Simulation summary

We ran PBE0@PBE on a nanosheet of MoS2 (keeping the MoSe2 lattice) and found that its theoretical VBM–CBM gap is 2.1 eV.
We ran LDA on Ba2LiGaO4 (space group P4/mmm) (keeping the Ba2LiInO4 lattice) and found that its theoretical VBM–CBM gap is 1.1 eV.
When Ta2O5 (space group I4/mmm) (P = 7.5 GPa) is calculated with PBEsol, the theoretical VBM–CBM gap is 1.7 eV. When Ta2O5 (Amm2) at ambient pressure is measured, the band gap is 4.0 eV (powder, diffuse reflectance).
When SnGe4C (space group P21) is calculated with HSE06, the theoretical VBM–CBM gap is 1.0 eV.
We ran WC on K2Nb2O3Se3 (space group R3m) and found that its theoretical VBM–CBM gap is 0.0 eV.
When ScTlS2 (space group P63/mmc) (+2% biaxial strain in the (10-10) plane, other dimensions held) is calculated with LDA, the theoretical VBM–CBM gap is 0.7 eV. Experimentally, unstrained ScTlS2 (P63/mmc) has a band gap of 1.51 eV (optical).
When TaNb4C5 (space group R-3m) (biaxial ε∥ = +3%, (0001) plane) is calculated with PBE, the theoretical VBM–CBM gap is 0.0 eV.
We ran LDA on MoPAs (space group Cmc21) (+2.4% strain applied along the [100] axis) and found that its theoretical VBM–CBM gap is 0.0 eV.
We ran PBE0@PBE on ZrSi3O8 (space group P-4m2) (on the lattice of GeSi3O8) and found that its theoretical VBM–CBM gap is 7.3 eV.
We ran GW (G0W0@PBE) on TiO2 (space group P6222) and found that its theoretical VBM–CBM gap is 5.6 eV. Experimentally, TiO2 (phase not stated) has a band gap of 3.0 eV (298 K).
We ran vdW-DF-cx on SnGe3O8 (space group Immm) and found that its theoretical VBM–CBM gap is 0.6 eV.
When MgPtTiO4 (space group Imma) (+2% strain applied along the [001] axis) is calculated with optB88-vdW, the theoretical VBM–CBM gap is 0.0 eV.
When WMoS3Te (space group P3m1) (biaxial ε∥ = -0.8%, (0001) plane) is calculated with r2SCAN, the theoretical VBM–CBM gap is 0.3 eV.
When InB7N8 (space group Amm2) is calculated with PBEsol, the theoretical VBM–CBM gap is 0.3 eV.
When TiSiO4 (space group P2) (-1.2% strain applied along the [010] axis) is calculated with HSE06, the theoretical VBM–CBM gap is 5.3 eV.
We ran PBE+SOC on CaCdSn2 (space group P4/mmm) (+2.4% biaxial (001) strain at constant perpendicular cell length) and found that its theoretical VBM–CBM gap is 0.0 eV.